Calculated properties

double perovskite Cs2NaVCl6 in Fm-3m was studied in PBE, where its average volume per atom equals 29.0 Å^3/atom. In the lab, it shows a volume of 27.72 Å³/atom (296 K, diffraction).